DFT results

r2SCAN meta-GGA run on Sc5Si3 in P63/mcm finished: energy of formation = -0.81 eV per atom [experiment: formation enthalpy -719.1 kJ/mol (solute-solvent drop calorimetry at 1473 K)]
r2SCAN meta-GGA run on MgAl2GeN4 in Pmn21 finished: energy of formation = -1.18 eV per atom